Formula, Space group, Case, observed, Method, Remark, Result
alpha-PbO, P4/nmm, -0.8% uniaxial strain along [100], "unstrained PbO (P4/nmm): smallest direct gap 2.84 eV (300 K, optical absorption)", CAM-B3LYP, -, calculated minimum direct band gap 5.915 eV
NiGaO3, #194, (11-20)-plane biaxial strain: -1%, -, rev-vdW-DF2, -, DOS within ~0.2 eV of E_F 0.258 states/eV per atom; spin polarization near the Fermi level 97.51 %; max. atomic spin moment m_s 0.747 Bohr magnetons
Nb2FePtSn2, I-42d, +1.5% biaxial strain in the (100) plane, -, HSE06, -, atomic volume 18.9 Å3/atom
AuAg, #227, -, "Ag0.5Au0.5 (alloy, Fm-3m): formation enthalpy -0.95 kcal/mol (solid solution)", GGA-PBEsol, -, formation energy per atom -0.04 eV atom⁻¹
ZnSiSe3, R-3, -, -, SevenNet-l3i5 (machine-learned potential), -, C44 1.55 GPa; Poisson's ratio ν_H in the Hill approximation 0.341
MgZnHfTiN4, #10, -, -, LDA, doubtful, hole effective mass (harmonic mean over directions) 0.757 m₀
IrAg7, #225, (001)-plane biaxial strain: -1.5%, -, GGA-PBEsol, -, DOS within ~0.2 eV of E_F 0.402 states/eV per atom; strain energy 2.769 meV/atom; mean in-plane stress σ_∥ (positive = tensile) -1.952 GPa
RbNaTeCl6, #149, -, -, rSCAN, doubtful: it includes the strain energy of another functional's geometry, formation energy per atom -1.39 eV atom⁻¹
Ta2FeCoNi4, #65, -, -, LDA, -, net magnetic moment μ 0.25 μB per atom
BSeF, #160, -, -, HSE06+D3(BJ), -, calculated band gap E_g 4.10 eV
MgBi2O6, #136, -, -, BEEF-vdW, -, atomic volume 13.5 Å3/atom
GaAl3As3Sb, #156, "biaxially strained by +2.4% in the (0001) plane, cell otherwise fixed", -, GFN1-xTB (tight binding), -, strain energy 11.70 meV/atom; mean in-plane stress σ_∥ (positive = tensile) 3.169 GPa
Ca3In2Al, #65, -, -, HSE06, -, lowest optical phonon frequency at Γ (imaginary shown as negative) 32.09 cm-1
Hg2Cu3S5, #160, -, -, r2SCAN+D4, -, atomic volume 19.9 Å3/atom
AlSc2In, #47, lattice fixed to that of MgSc2In, -, GGA-PBEsol, without LO-TO splitting, maximum zone-center phonon frequency (no LO-TO splitting) 226 cm-1
PbZn4S4Te, R3m, on the lattice of CdZn4S4Te, -, PET-MAD-S 1.6 (machine-learned potential), -, lowest optical phonon frequency at Γ (imaginary shown as negative) -32.96 cm-1